{"compound": "rhombohedral Co3PtSi4", "space_group": "R3, No. 146", "method": "DFT-PBEsol", "mean atomic volume [Å³ per atom]": 11}
{"compound": "trigonal Si2CGe", "space_group": "P3m1, No. 156", "method": "DFT-PBE", "mean atomic volume [Å³ per atom]": 15}
{"compound": "orthorhombic MgZnO2", "space_group": "Cmmm, No. 65", "method": "vdW-DF-cx+U", "mean atomic volume [Å³ per atom]": 12}
{"compound": "W2SSe3", "space_group": "C2/m", "system": "+2% biaxial strain in the (100) plane", "method": "PBE+D3(BJ)", "mean atomic volume [Å³ per atom]": 20}
{"compound": "cubic RbAlO2", "space_group": "Fd-3m, No. 227", "method": "DFT-PBEsol", "mean atomic volume [Å³ per atom]": 16, "measured": "volume = 15.47 Å³/atom (diffraction)"}
{"compound": "trigonal Sc2AlN3", "space_group": "P-3m1, No. 164", "method": "SevenNet-0 (machine-learned potential)", "mean atomic volume [Å³ per atom]": 10}
{"compound": "orthorhombic SnPbSeTe", "space_group": "Pmn2_1, No. 31", "method": "DFT (LDA)", "mean atomic volume [Å³ per atom]": 29}
{"compound": "rhombohedral Hf2Zr3O10", "space_group": "R-3m, No. 166", "system": "at 4 GPa", "method": "TPSS", "mean atomic volume [Å³ per atom]": 11}
{"compound": "monoclinic Al7GaN4P4", "space_group": "Pm, No. 6", "system": "at 4 GPa", "method": "PET-OMat-S (machine-learned potential)", "mean atomic volume [Å³ per atom]": 15}
{"compound": "monoclinic HfGe2SiO8", "space_group": "Pm, No. 6", "system": "+1.6% biaxial strain in the (001) plane", "method": "DFT-PBEsol", "mean atomic volume [Å³ per atom]": 10}
{"compound": "hexagonal Ni7Al2Ga2", "space_group": "P-6m2, No. 187", "method": "PET-OMat-S (machine-learned potential)", "mean atomic volume [Å³ per atom]": 12}
{"compound": "monoclinic Nb2Se3", "space_group": "P2_1/m, No. 11", "system": "-1% biaxial strain in the (001) plane", "method": "DFT-PBE", "mean atomic volume [Å³ per atom]": 20, "measured": "unstrained Nb2Se3 (P21/m): volume = 20.02 Å³/atom (diffraction)"}
{"compound": "cubic BeCo", "space_group": "Pm-3m, No. 221", "method": "DFT-PBEsol", "mean atomic volume [Å³ per atom]": 8, "measured": "volume = 8.85 Å³/atom (diffraction)"}
{"compound": "Ge3Sn3N8", "space_group": "P-6", "system": "+2.4% biaxial strain in the (0001) plane", "method": "DFT-PBE", "mean atomic volume [Å³ per atom]": 15}
{"compound": "Bi2Sr2MgCu2O8", "space_group": "I4/mmm", "system": "at 6 GPa", "method": "PBE+D3", "mean atomic volume [Å³ per atom]": 13}
{"compound": "2H-CuInO2", "system": "-3% biaxial strain in the (0001) plane", "method": "PBE+D3(BJ)", "mean atomic volume [Å³ per atom]": 13, "measured": "unstrained CuInO2 (R-3m): volume = 13.60 Å³/atom (diffraction)"}